CaCuSi$_{3}$ [I4mm, no. 107], using the CaPtSi$_{3}$ cell parameters by MS0 → computed E$_{gap}$ 0.00 eV
wurtzite InAs [P6$_{3}$mc, no. 186], +1% [11$\bar{2}$0] uniaxial strain by HISS → computed minimum direct band gap 0.816 eV, E$_{strained}$ − E$_{unstrained}$ 0.778 meV atom⁻¹, uniaxial stress (+ tensile, − compressive) 0.893 GPa [measured: InAs (wurtzite, P63mc): band gap 0.48 eV (nanostructure, 10 K, polarized photocurrent spectroscopy)]
Ca$_{3}$AuAl$_{3}$Si$_{2}$ [P$\bar{6}$2m, no. 189], using the Ca$_{3}$NiAl$_{3}$Si$_{2}$ cell parameters by WC → average DOS within approximately ±0.2 eV of the Fermi level 0.229 states/eV per atom
Mn$_{3}$Cu [Pm$\bar{3}$m, no. 221] by PET-OMat-S (machine-learned potential) → volume per atom 12.0 Å³ per atom
Ca$_{2}$AuPd [P4/mmm, no. 123] by BLYP (remark: without LO-TO splitting) → maximum zone-center phonon frequency (no LO-TO splitting) 194 cm-1
LiLaSn2O6 [R3] by DFT (r2SCAN) → softest optical mode frequency at q = 0 (negative if unstable) 81.99 cm-1, ε$_{∞}$ (isotropic average) 4.162, isotropically averaged refractive index n(λ → ∞) 2.040, extraordinary minus ordinary refractive index -0.038
YScOSe$_{2}$ [P4/nmm, no. 129] by DFT (PBEsol) → compression modulus 76 GPa
PtNi [R$\bar{3}$m, no. 166], (11$\bar{2}$0)-plane biaxial strain: -1% by DFT (PBEsol) → volume per atom 12.9 Å³ per atom
In$_{3}$Al$_{2}$NAs$_{4}$ [Imm2, no. 44] by DFT (r2SCAN) → volume per atom 22.8 Å³ per atom
La$_{2}$Ge$_{2}$Te [R$\bar{3}$m, no. 166] by DFT (r2SCAN) → bulk resistivity × MFP, c direction 83.14 10⁻¹⁶ Ω m²
Ge$_{2}$Si [P3m1, no. 156] by DFT (PBEsol) → E$_{f}$ 0.02 eV per atom
NbPt$_{3}$S$_{8}$ [P$\bar{3}$m1, no. 164], using the NbSn$_{3}$S$_{8}$ cell parameters by r²SCAN+rVV10 → average DOS within approximately ±0.4 eV of the Fermi level 0.305 states/eV per atom
Zr$_{4}$RuPd [P4/mmm, no. 123] by SevenNet-l3i5 (machine-learned potential) (remark: doubtful: it relaxed to a cell whose proportions differ from the given one's by over 8%) → compression modulus 104 GPa
SrAlGaTe$_{4}$ [I222, no. 23] by r²SCAN+D3(BJ) → E$_{f}$ -0.93 eV per atom
Ti$_{2}$Zr$_{2}$BiSb [Cmcm, no. 63] by HSEsol → average DOS within approximately ±0.4 eV of the Fermi level 0.638 states/eV per atom
BeGaAlSe4 [I-4], +0.8% biaxial strain in the (001) plane by PET-OMAD-S (machine-learned potential) (remark: without LO-TO splitting) → maximum zone-center phonon frequency (no LO-TO splitting) 488 cm-1